Task: estimate the DFT-r2SCAN result for ZnSe [Fm-3m] (remark: without LO-TO splitting).
Answer: highest zone-center phonon frequency 52 cm⁻¹
As measured, ZnSe (zincblende, F-43m) has a highest zone-centre phonon of 207 cm⁻¹ (Raman scattering).

Task: estimate the DFT (LDA) result for In4NP2As [R3m] (at 6 GPa).
Answer: density of states within about 0.2 eV of the Fermi level 0.081 states/eV per atom

Q: What does DFT-r2SCAN give for Hg5ZnS2Te4 [P3m1] (lattice fixed to that of Cd5ZnS2Te4)?
A: The lowest optical phonon at the zone centre (negative if imaginary) is 11.52 cm⁻¹.

Q: What does HSE06+D3 give for AgAuN4Te2 [P-1]?
A: The longest distance from Te to its first shell of neighbours is 2.680 Å.

Q: What does B3PW91 give for CdO (cadmium oxide) [P3m1]?
A: The theoretical smallest direct gap is 1.365 eV.
Measurements on CdO (Fm-3m) find a smallest direct gap of 2.26 eV (polycrystal, optical, degenerate n-type, annealed at 900 C, Burstein shifted, photocurrent spectroscopy).

Q: What does SevenNet-0 (machine-learned potential) give for CaSWO6 [P3] (remark: without LO-TO splitting)?
A: The highest zone-center phonon frequency is 929 cm⁻¹.

Q: What does DFT-HSE06 give for Pb2Cd2SSe3 [Pm] (under +1.2% shear between [001] and [010])?
A: The theoretical band gap is 1.03 eV.

Task: estimate the PET-OMAD-S (machine-learned potential) result for Nb2MoAu [P4/mmm].
Answer: bulk modulus 197 GPa

Q: What does MACE-MPA-0 (machine-learned potential) give for TiAu4 [I4/m] (+1.5% strain applied along the [100] axis)?
A: The lowest optical phonon at the zone centre (negative if imaginary) is 56.66 cm⁻¹.

Q: What does DFT-PBEsol give for In4AlAs5 [Imm2]?
A: The lowest optical phonon at the zone centre (negative if imaginary) is 44.12 cm⁻¹, the mean lattice thermal conductivity at 300 K is 12.31 W/(m K) and the mean lattice thermal conductivity at 300 K with a single isotope of each element is 12.32 W/(m K).

Task: estimate the HLE16 result for BeHg3S4 [I-42m] (biaxial ε∥ = +1%, (001) plane).
Answer: theoretical smallest direct gap 1.544 eV

Task: estimate the optPBE-vdW result for Sc2GeTe [P63/mmc] (+3.6% strain applied along the [11-20] axis).
Answer: volume 24.1 Å³ per atom

Q: What does DFT-PBEsol give for Mg2ZnO3 [P4/nmm] (-1.5% strain applied along the [100] axis)?
A: The theoretical band gap is 2.19 eV.

Task: estimate the DFT-r2SCAN result for In3Ga2N5 [R3m] (remark: without LO-TO splitting).
Answer: highest zone-center phonon frequency 704 cm⁻¹

Q: What does DFT-r2SCAN give for HfTiNi4 [F-43m]?
A: The volume is 12.9 Å³ per atom.

Task: estimate the SCAN+rVV10 result for Hf2SnS4Se2 [P-3m1].
Answer: hole mass (harmonic mean over directions) 0.552 m_e

Task: estimate the DD-r2SCANH result for MgZnTe2 [R3m] (biaxial ε∥ = +0.75%, (0001) plane).
Answer: theoretical band gap 2.52 eV

Task: estimate the PET-OMAD-S (machine-learned potential) result for Sc2RuCo [P4/mmm].
Answer: volume 15.2 Å³ per atom

Task: estimate the optPBE-vdW result for HfZrSe2Te2 [Cm] (-1.5% biaxial strain in the (100) plane).
Answer: density of states within about 0.2 eV of the Fermi level 0.230 states/eV per atom, energy relative to the unstrained cell 4.147 meV/atom and mean in-plane stress, positive in tension -1.525 GPa

Q: What does DFT-r2SCAN give for TiCoAl [I4mm]?
A: The formation energy is -0.39 eV per atom.

Task: estimate the DFT-r2SCAN result for HfZr3Cu2 [P4mm].
Answer: formation energy -0.14 eV per atom

Q: What does AM05 give for W2Ni [Cmmm] (remark: doubtful: it includes the strain energy of another functional's geometry)?
A: The formation energy is 0.13 eV per atom.

Q: What does DFT-PBEsol give for Al2Se5 [I4/m]?
A: The elastic constant C33 is 100.3 GPa, the elastic constant C44 is 20.00 GPa, the Poisson's ratio (Hill average) is 0.159, the longitudinal speed of sound in a polycrystal is 3.624 km/s, the transverse speed of sound in a polycrystal is 2.307 km/s and the elastic Debye temperature is 263.0 K.

Q: What does SCAN give for Pt2AgSn [Fm-3m]?
A: The volume is 16.6 Å³ per atom.